First-principles data

According to MACE-MPA-0 (machine-learned potential), beta-silver bismuth selenide (+3.6% uniaxial strain along [11-20]) has a mean atomic volume of 25.6 Å^3/atom. Measurements on unstrained AgBiSe2 (R-3m) find a volume of 24.77 Å³/atom (diffraction). According to vdW-DF2, MnFeCoPd in P4mm has an electronic DOS in a window of about ±0.4 eV centered on the Fermi energy of 1.006 states/eV per atom and a largest single-site spin moment (m_max) of 3.297 Bohr magnetons. According to r2SCAN meta-GGA, a nanosheet of ordered Sn0.5Ge0.5O (+2.4% uniaxial strain along a shortest lattice vector) has an E_vac − E_VBM of 5.70 eV. At the GGA-PBE level, orthorhombic K5RbS6 in #38 shows a lattice constant a of 5.991 Å, a b-axis length of 14.98 Å, a c lattice constant of 8.609 Å, a D_calc of 2.034 g cm⁻³, a nearest-neighbor distance averaged over all atoms of 2.685 Å and a minimum distance from K to its nearest neighbors of 3.157 Å. According to rigid-ion Morse (force field), Ba2SrTi3O9 in Amm2 (remark: doubtful) has a B0 of 164 GPa. At the r2SCAN+D3(BJ) level, trigonal Al4N3P in #156 (remark: doubtful: the cell may not be fully relaxed) shows a heat of formation of -0.75 eV atom⁻¹. At the GGA-PBE level, NaAgO in F-43m shows a mean atomic volume of 15.4 Å^3/atom. When NaAgO (I-4m2) is measured, the volume is 17.37 Å³/atom (diffraction). According to DFT-LDA, trigonal Al5InN6 in #156 has a directionally averaged hole effective mass (harmonic mean) of 0.782 m₀. At the PET-OMat-S (machine-learned potential) level, beta-YDS (+3% uniaxial strain along [001]) shows a mean atomic volume of 13.5 Å^3/atom. In the lab, unstrained Y2Si2O7 (C2/m) shows a volume of 12.91 Å³/atom (100 K, diffraction). According to GGA-PBEsol, monoclinic GePdPtSi in #6 has an electronic DOS in a window of about ±0.2 eV centered on the Fermi energy of 0.275 states/eV per atom. At the HSE06@PBE level, CsNaF2 in R-3m (+1% biaxial strain in the (0001) plane) shows a calculated bandgap of 7.46 eV. According to PET-OMat-S (machine-learned potential), monoclinic ordered Ta1.5Nb0.5O5 in #6 (+1.5% uniaxial strain along [001]) has an elastic strain energy of 2.157 meV/atom and a σ_uniaxial (tensile > 0) of 3.238 GPa. At the GGA-PBEsol level, Cd3MgSe3Te in P3m1 (+0.5% uniaxial strain along [11-20]) shows a lattice constant a of 4.361 Å, a c lattice constant of 14.22 Å, a D_calc of 5.128 g cm⁻³, a nearest-neighbor distance averaged over all atoms of 2.637 Å, a minimum distance from Te to its nearest neighbors of 2.734 Å and a maximum first-shell bond length around tellurium of 2.805 Å. According to GGA-PBEsol, Tl2PbO3 in Cmcm (on the lattice of Cs2PbO3) has a nearest-neighbor distance averaged over all atoms of 2.290 Å and a mean Tl-site bond distance (CN = 5) of 2.975 Å. At the GGA-PBEsol level, rhombohedral AlInO3 in #155 (remark: doubtful) shows a directionally averaged hole effective mass (harmonic mean) of 1.837 m₀. According to GGA-PBEsol, a sheet of CrOCl (+0.8% biaxial strain in its plane) has a calculated bandgap of 0.58 eV.